Within DFT (PBEsol), TiSe2O6 [#14] (-0.8% equibiaxial strain in (001)) is found to have a lattice constant a of 4.728 Å, a lattice constant b of 8.291 Å, a lattice constant c of 6.818 Å, a density of 3.979 g/cm³, a mean distance to the nearest neighbour of 1.739 Å and a shortest distance from O to its first shell of neighbours of 1.708 Å. Measurements on TiSe2O6 (P21/c) find a = 4.741, b = 8.255, c = 6.755 Å (crystal structure determination, on the paper's own axes).

A sheet of TiReS2Se2 was studied in DFT (PBEsol), where its lattice constant a equals 3.221 Å, its lattice constant b equals 5.670 Å, its mean distance to the nearest neighbour equals 2.411 Å and its height between the outermost atoms equals 3.197 Å.

Within DFT (PBE), Fe2Co3Ni3 [#47] (+4.5% equibiaxial strain in (001)) is found to have a lattice constant a of 3.679 Å, a lattice constant b of 3.701 Å, a lattice constant c of 6.751 Å, a density of 8.392 g/cm³, a mean distance to the nearest neighbour of 2.491 Å and a shortest distance from Ni to its first shell of neighbours of 2.484 Å.

Within DFT (PBE), Li2TaNbO6 [#146] (+1% uniaxial strain parallel to [0001]) is found to have a lattice constant a of 5.175 Å, a lattice constant c of 14.10 Å, a density of 5.845 g/cm³, a mean distance to the nearest neighbour of 1.939 Å, a shortest distance from O to its first shell of neighbours of 1.899 Å and a longest distance from O to its first shell of neighbours of 2.312 Å.

Within DFT (r2SCAN), rock-salt rubidium bromide [#225] (at p = 0.5 GPa) is found to have a lattice constant a of 6.852 Å, a density of 3.415 g/cm³, a mean distance to the nearest neighbour of 3.426 Å, a shortest distance from Br to its first shell of neighbours of 3.426 Å, a longest distance from Br to its first shell of neighbours of 3.426 Å and a change in volume of -3.201 %. Measurements on RbBr (Fm-3m) at ambient pressure find a density of 3.3 g/cm³ (initial density of shock-compression sample). Measurements on RbBr (NaCl structure, Fm-3m) at ambient pressure find a = 6.854 Å.

YHfCoNi [#26] (+1.6% uniaxial strain parallel to [100]) was studied in DFT (PBE), where its lattice constant a equals 4.292 Å, its lattice constant b equals 5.108 Å, its lattice constant c equals 6.508 Å, its density equals 8.962 g/cm³, its mean distance to the nearest neighbour equals 2.624 Å and its shortest distance from Ni to its first shell of neighbours equals 2.597 Å.

Within PBE+D3(BJ), 1T-SnSe2 [P-3m1] (at 6 GPa) is found to have a lattice constant a of 3.768 Å, a lattice constant c of 5.479 Å, a density of 6.819 g/cm³, a mean distance to the nearest neighbour of 2.692 Å, a shortest distance from Se to its first shell of neighbours of 2.692 Å and a longest distance from Se to its first shell of neighbours of 2.692 Å. Experiment gives SnSe2 (CdI2-type layered, P-3m1) at ambient pressure a = 3.83 Å (single crystal, HRTEM). Experiment gives SnSe2 (trigonal, P-3m1) at ambient pressure a density of 6.01 g/cm³.

GaN (gallium mononitride) (-2% uniaxial strain parallel to [0001]) was studied in DFT (PBEsol), where its lattice constant a equals 3.195 Å, its lattice constant c equals 5.080 Å, its density equals 6.194 g/cm³, its mean distance to the nearest neighbour equals 1.935 Å, its shortest distance from Ga to its first shell of neighbours equals 1.935 Å and its longest distance from Ga to its first shell of neighbours equals 1.941 Å. Measurements on unstrained GaN (P63mc) find a density of 6.1 g/cm³ (298 K). Measurements on unstrained GaN (hexagonal, P63mc) find a = 3.18, c = 5.17 Å (300 K).

Within PBE+U, NiZnSi2O6 [C2/c] is found to have a lattice constant a of 9.817 Å, a lattice constant b of 9.173 Å, a lattice constant c of 5.342 Å and a β of the conventional cell of 111.0 °.

Dy2Ti3Ni7 [#164] was studied in DFT (PBE), where its lattice constant a equals 5.035 Å and its lattice constant c equals 7.992 Å.

RuMoNiSi6 [#107] (at p = 4.5 GPa) was studied in DFT (r2SCAN), where its lattice constant a equals 3.569 Å, its lattice constant c equals 19.82 Å, its density equals 5.580 g/cm³, its mean distance to the nearest neighbour equals 2.375 Å and its mean distance from the Mo site to its 8 nearest neighbours equals 2.568 Å.

Within DFT (PBE), CuCrAsI [#160] (+2% equibiaxial strain in (0001)) is found to have a lattice constant a of 3.988 Å, a lattice constant c of 20.29 Å, a density of 5.658 g/cm³, a mean distance to the nearest neighbour of 2.459 Å, a shortest distance from I to its first shell of neighbours of 2.678 Å and a longest distance from I to its first shell of neighbours of 2.678 Å.